Calculated properties

CdZnO2 (Pmc2_1), +1% uniaxial strain along [001] | RPBE | total energy per atom referenced to zero strain 0.422 meV/atom | uniaxial stress (tension positive) 0.969 GPa
Zn2Hg2S2TeSe (Pm) | Stillinger-Weber (force field) | wavenumber of the lowest-lying optical phonon at the Brillouin zone centre (negative if imaginary) 60.52 cm^-1
lutetium tantalate (P-4m2) | PW91 | cell volume per atom 11.3 Å^3/atom [expt.: LuTaO4 (P2/c): volume 11.92 Å³/atom (diffraction)]
niobium diselenide, atomically thin sheet | DFT-PBE | workfunction 4.91 eV
Sc2Ge2Se5, sheet, -1% biaxial strain in its plane | hybrid DFT (HSE06) | computed band gap E_g 1.22 eV
Co2NiPt (I4/mmm) | DFT-PBE | E_form -0.06 eV per atom
Ca2OsO4 (Cmce) | DFT (LDA) | DOS within ~0.4 eV of E_F 0.478 states/eV per atom | largest on-site spin moment 0.000 μ_B
PtPdSi2 (P2_1/m), -1% uniaxial strain along [100] | PET-OMat-S (machine-learned potential) | cell volume per atom 15.2 Å^3/atom
CuSn4 (Ccce), -1% biaxial strain in the (001) plane | DFT-PBE | cell volume per atom 24.2 Å^3/atom
RbO4Cl (F-43m), +2.4% biaxial strain in the (001) plane | DFT (LDA) (remark: doubtful) | reciprocal of the direction-averaged inverse hole effective mass 2.233 m0
Cd2STe (P3m1), -1% uniaxial strain along [11-20] | DFT-PBEsol | average transverse strain 0.361 %
BaSrTi2O6 (P4/mmm) | DFT-PBE | effective mass of electrons 0.59 m0
Sn2SiGeSe8, sheet, +1.2% biaxial strain in its plane | DFT-PBE | computed E_g (direct) 0.384 eV
Sr2LuIn (Fm-3m) | PET-OMat-S (machine-learned potential) | cell volume per atom 35.7 Å^3/atom
WMoS4, atomically thin sheet, +2% uniaxial strain in its plane, at right angles to a shortest lattice vector, other dimensions held | DFT (r2SCAN) | computed E_g (direct) 1.707 eV
HgZnS2 (P3m1) | PET-OMat-S+D3(BJ) (machine-learned potential) | wavenumber of the lowest-lying optical phonon at the Brillouin zone centre (negative if imaginary) 18.53 cm^-1